Simulation summary

Formula	Symmetry	Case	Method	Remark	E_f [eV atom⁻¹]	expt.
CuAu-ordered copper indium disulfide	-	-	PBEsol	-	-0.52	CuInS2 (I-42d): formation enthalpy -221.7 kJ/mol
monoclinic Ga2InAlN2As2	Pc	superlattice with 2/2 periodicity	WC	-	-0.36	-
tetragonal Fe2Pd	I4/mmm	-	PBEsol	doubtful: it includes the strain energy of another functional's geometry	0.05	-
monoclinic Sn3HfSe4S4	Pm	superlattice with 4/4 periodicity	PBE+D3(BJ)	-	-0.68	-
trigonal ordered In0.5Ga0.5Sb	P3m1	superlattice with 1/1 periodicity	AM05	doubtful: it includes the strain energy of another functional's geometry	-0.10	-
cubic potassium hexachlorotellurate(IV)	Fm-3m	-	r2SCAN	-	-1.43	-
In6PNAs4	Pmm2	2 + 2 superlattice	SevenNet-l3i5 (machine-learned potential)	-	-0.12	-
tetragonal CdMgCu2Be8	P-4m2	superlattice with 1/1 periodicity	SCAN	doubtful: it includes the strain energy of another functional's geometry	-0.02	-